Simulation summary

With PBEsol, we obtain for Li3Au in Fm-3m, cubic an average DOS within approximately ±0.2 eV of the Fermi level of 0.334 states/eV per atom and an average band velocity magnitude at EF of 7.114 10⁵ m/s.

Calculations on S substituting for Br in Cd2Cl3Br in P3m1 (1 in 4) with PBE+D3(BJ) yield a unit-cell parameter a of 3.859 Å, a unit-cell parameter c of 11.97 Å, an average distance from the dopant site to its 3 nearest neighbors of 2.603 Å and an atomic volume change ΔΩ/Ω0 of -1.100 %.

With r²SCAN, we obtain for neutral v(W) in CsNbWO6 in Imma, orthorhombic (36-atom simulation cell, with respect to the elemental phases) (remark: doubtful: it includes the strain energy of another functional's geometry) a formation enthalpy of 19.7 eV.

With revTPSS, we obtain for HfVPt5NiSi8 in Pm, monoclinic (remark: doubtful: it includes the strain energy of another functional's geometry) a ΔEf of -0.6 eV/atom.

With PBEsol, we obtain for Ga2Te2Se in Cc, monoclinic a Te–neighbour distance averaged over the 3 closest atoms of 2.659 Å.

Calculations on NbSiC2 in P63mc, hexagonal with SevenNet-l3i5 (machine-learned potential) yield an elastic constant C44 of 43.57 GPa, a Poisson's ratio νH in the Hill approximation of 0.353, a polycrystalline P-wave velocity of 7.672 km/s, a transverse elastic wave velocity in the polycrystal of 3.655 km/s and a Debye temperature from elastic constants of 529.6 K.

With vdW-DF-C09, we obtain for B27 TiSi an average DOS within approximately ±0.2 eV of the Fermi level of 0.307 states/eV per atom.

Calculations on Ti3CoPd2Ge3 in Amm2 with PBE yield a unit-cell parameter a of 3.736 Å, a b-axis lattice constant of 11.45 Å, a unit-cell parameter c of 6.381 Å, a volumetric mass density of 7.703 g/cc, a mean NN distance of 2.495 Å and a smallest interatomic separation of 2.371 Å.

Calculations on the Li2TaNbO6 (010) surface in Amm2, orthorhombic (13.1 Å thick) with PBEsol yield a surface energy σ of 0.2 J/m².

Calculations on B2 FeRh in Pm-3m with r²SCAN yield a total magnetic moment per atom of 2.2 μB per atom. As measured, it has a saturation moment per atom of 1.85 μB (CsCl-type, polycrystal, 52.0 at.% Rh; high-temperature ferromagnetic phase, extrapolated to 0 K, magnetization).

Calculations on LiCoPO4 in I-4, tetragonal with PBEsol (remark: doubtful) yield a computed largest spacing between adjacent energy levels near the Fermi level of 0.829 eV and a computed E_LUMO − E_HOMO of 0.829 eV. Experiment gives LiCoPO4 (Pnma) an optical gap of 4.6 eV (powder, main absorption edge in diffuse reflectance).

Calculations on the HfTa2C3 (010) surface in Immm, orthorhombic (4.5 Å thick) with optB88-vdW yield an average DOS within approximately ±0.2 eV of the Fermi level of 0.428 states/eV per atom.